Task: estimate the r²SCAN result for GaZr [P-6m2].
Answer: density of states within about 0.2 eV of the Fermi energy 1.184 states/eV per atom and Fermi velocity averaged over the Fermi surface 3.425 10⁵ m/s

Task: estimate the PBE result for GeSiC2 [P3m1] (on the lattice of SnSiC2).
Answer: computed lowest direct band-gap energy E_dir 2.529 eV

Q: What does PET-MAD-S 1.6 (machine-learned potential) give for WMo3N4 [Pmm2]?
A: The energy per atom referenced to the Fmm2 atomic arrangement is -3.272 meV atom⁻¹.

Q: What does WC give for CrTaN2 [P4/mmm] (spins ferromagnetic)?
A: The magnetic moment is 0.59 μB/atom.

Task: estimate the PBEsol result for PbAl2HfO6 [P4/mmm].
Answer: average electron effective mass 0.48 m_e

Task: estimate the r2SCAN+rVV10+SOC result for YSc2Ga2N5 [Imm2].
Answer: ΔH_f -1.29 eV atom⁻¹

Task: estimate the WC result for GdPtSn2 [P4/mmm] (remark: doubtful).
Answer: Fermi velocity averaged over the Fermi surface 5.641 10⁵ m/s

Q: What does EAM (force field) give for FeCoPd2 [I-4m2]?
A: The lowest zone-center optical phonon frequency (negative if imaginary) is 154.5 cm⁻¹.

Task: estimate the PBE result for ZrTi3O8 [C222].
Answer: computed lowest direct band-gap energy E_dir 2.308 eV

Task: estimate the PBE+U result for Rb3FeF6 [Fm-3m].
Answer: average volume per atom 19.7 Å³ per atom

Q: What does SevenNet-0 (machine-learned potential) give for AlPd6Au [P4/mmm]?
A: The elastic stiffness constant C44 is 53.25 GPa.

Q: What does GW (G0W0@PBE) give for Zn2SSe [P-4m2]?
A: The computed band gap is 2.29 eV.

Task: estimate the PBE result for NbTi3Si4 [Pmmm].
Answer: average volume per atom 14.9 Å³ per atom

Q: What does WC give for Ge5Sn [R32]?
A: The computed band gap is 0.00 eV.

Task: estimate the MACE-MPA-0 (machine-learned potential) result for HfSi2 (hafnium disilicide) [P6/mmm].
Answer: average volume per atom 16.9 Å³ per atom
When HfSi2 (Cmcm) is measured, the volume is 16.23 Å³/atom (diffraction).

Task: estimate the optB88-vdW result for GeSi3C6 [Cm] (+1.2% biaxial strain in the (010) plane).
Answer: density of states within about 0.2 eV of the Fermi energy 0.131 states/eV per atom

Task: estimate the MACE-MPA-0 (machine-learned potential) result for 19H-SiC [P3m1] (+3% uniaxial strain along [0001]).
Answer: average volume per atom 10.8 Å³ per atom
When unstrained SiC (P3m1) is measured, the volume is 10.34 Å³/atom (diffraction).

Q: What does PBEsol give for fcc platinum?
A: The average volume per atom is 15.0 Å³ per atom.
In experiments on Pt (Fm-3m), the volume is 15.08 Å³/atom (diffraction).

Q: What does r²SCAN give for SnTiO3 [Amm2] (at 2.5 GPa)?
A: The average electron effective mass is 1.02 m_e.

Q: What does r²SCAN give for IrPt7 [Cmmm] (-0.5% biaxial strain in the (001) plane)?
A: The density of states within about 0.2 eV of the Fermi energy is 1.558 states/eV per atom.

Q: What does PBEsol give for cubic rhenium trioxide (-1% uniaxial strain along [001]) (remark: without LO-TO splitting)?
A: The highest phonon wavenumber at q = 0 (without LO–TO splitting) is 767 cm⁻¹.

Task: estimate the PBE result for ZrSi3C4 [P3m1].
Answer: average electron effective mass 0.24 m_e

Q: What does rVV10 give for WMo3Se2Te6 [P3m1] (+1.5% uniaxial strain along [0001], other dimensions held)?
A: The energy relative to the unstrained structure is 0.830 meV atom⁻¹ and the σ_uniaxial (tensile > 0) is 0.668 GPa.

Task: estimate the LDA result for layered perovskite distrontium ruthenate [I4/mmm] (+2% uniaxial strain along [100]).
Answer: density of states within about 0.2 eV of the Fermi energy 0.517 states/eV per atom and maximum site-projected spin moment 0.001 μB

Q: What does PBE give for Ta2ZnSn [Pmmm]?
A: The average volume per atom is 18.2 Å³ per atom.

Q: What does PBE+U give for Ba2LaMnO5 [P21]?
A: The magnetic moment is 0.44 μB/atom.

Task: estimate the PBEsol result for half-Heusler TiCoSb [F-43m].
Answer: average volume per atom 16.4 Å³ per atom

Q: What does LAK give for MgGeN2 (magnesium germanium nitride) [R3m] (-2% biaxial strain in the (0001) plane)?
A: The average volume per atom is 11.7 Å³ per atom.

Q: What does PBE give for Zn4InGaO7 [P63/mmc]?
A: The ΔH_f is -1.54 eV atom⁻¹.

Task: estimate the PBEsol result for IrCu2 [I4/mmm] (-1.5% biaxial strain in the (110) plane).
Answer: average volume per atom 12.2 Å³ per atom

Q: What does GFN1-xTB (tight binding) give for Ti8C5 [R-3m] (-1.5% biaxial strain in the (0001) plane)?
A: The average volume per atom is 11.7 Å³ per atom.

Task: estimate the MACE-MPA-0 (machine-learned potential) result for CaC6 [Pm-3m].
Answer: lowest zone-center optical phonon frequency (negative if imaginary) -370.1 cm⁻¹